Calculated properties

Within optB86b-vdW, Nb4ZnC2P (P-6m2, no. 187) is found to have an E_form of -0.67 eV/atom.

Within PBEsol, Cs2PdF6 (P-3m1, no. 164) is found to have an E_form of -2.15 eV/atom.

Ga2Al2P3N (P3m1, no. 156) was studied in SevenNet-0 (machine-learned potential), where its E_form equals -0.43 eV/atom.

Within HSE06, LaNiP (I41md) is found to have an E_form of -1.31 eV/atom.

Hf3C2N (I4/mmm, no. 139) was studied in r2SCAN, where its E_form equals -1.51 eV/atom.

Within PBEsol, AgBa2TlI6 (R3, no. 146) is found to have an E_form of -1.37 eV/atom.

Within PBEsol, V2GeC (P63/mmc) is found to have an E_form of -0.59 eV/atom.

Ge2Sn3S7Se3 (P3m1, no. 156) was studied in r2SCAN+D3(BJ), where its E_form equals -0.42 eV/atom.

Within PBEsol, CuGe4S2Se3 (R3m, no. 160) is found to have an E_form of -0.21 eV/atom.

Within PBEsol, Sr2PtZn (Amm2, no. 38) is found to have an E_form of -0.54 eV/atom.

Hf3Cu2Ag (Cmm2) was studied in optB88-vdW (remark: doubtful: it includes the strain energy of another functional's geometry), where its E_form equals -0.14 eV/atom.

Within HSE06, LiAlSe2 (P-4m2, no. 115) is found to have an E_form of -1.22 eV/atom.

Within LDA, NaMgVO4 (Cmcm, no. 63) (remark: doubtful: it includes the strain energy of another functional's geometry) is found to have an E_form of -2.71 eV/atom.

LiBaAlSb2 (I-4m2) was studied in PBEsol, where its E_form equals -0.69 eV/atom.

TiIrHgAl (F-43m, no. 216) was studied in rev-vdW-DF2 (remark: doubtful: it includes the strain energy of another functional's geometry), where its E_form equals -0.29 eV/atom.

A15 Mo3Ga was studied in LDA, where its E_form equals -0.22 eV/atom. Experiment gives it a formation enthalpy of -66.4 kJ/mol, or -0.172 eV/atom (powder, high-temperature direct synthesis calorimetry).

Within r2SCAN, Zr2Al (I4/mcm, no. 140) is found to have an E_form of -0.37 eV/atom.

Hg5SSe4 (I-4, no. 82) was studied in r2SCAN, where its E_form equals -0.25 eV/atom.

Within PET-MAD-S 1.6 (machine-learned potential), RbSnH (P21/m) is found to have an E_form of -0.28 eV/atom.

Within PBEsol, ScZrGa4 (F-43m, no. 216) is found to have an E_form of -0.56 eV/atom.

Rb3InI4 (Cmmm, no. 65) was studied in PET-OMat-S (machine-learned potential), where its E_form equals -1.35 eV/atom.

Within LDA, Sr4As2ClBr (P2/m) (remark: doubtful: it includes the strain energy of another functional's geometry) is found to have an E_form of -1.74 eV/atom.

MgCd2ZnSe4 (R3m, no. 160) was studied in WC, where its E_form equals -0.73 eV/atom.

MgPb3Sn2Te6 (C2/m, no. 12) was studied in PET-OMAD-S (machine-learned potential), where its E_form equals -0.41 eV/atom.

Within LDA, BaMgPd2In2 (P-3m1, no. 164) is found to have an E_form of -0.61 eV/atom.

CsNaS (P42/mmc) was studied in r2SCAN, where its E_form equals -1.02 eV/atom.

SrO4 (C2/c, no. 15) was studied in HSE06, where its E_form equals -0.81 eV/atom.

Within PBEsol, LiBaScAs2 (I-4m2, no. 119) is found to have an E_form of -1.12 eV/atom.

BeSnPAs (I2_12_12_1, no. 24) was studied in LDA (remark: doubtful: it includes the strain energy of another functional's geometry), where its E_form equals -0.19 eV/atom.

Within PBEsol, Nb4C3 (C2/m, no. 12) (remark: doubtful: two programs disagree under PBEsol) is found to have an E_form of -0.60 eV/atom.

ScAsS3Se (P1, no. 1) was studied in LDA, where its E_form equals -0.73 eV/atom.

BaSrAs2 (P-6m2) was studied in OFR2, where its E_form equals -1.18 eV/atom.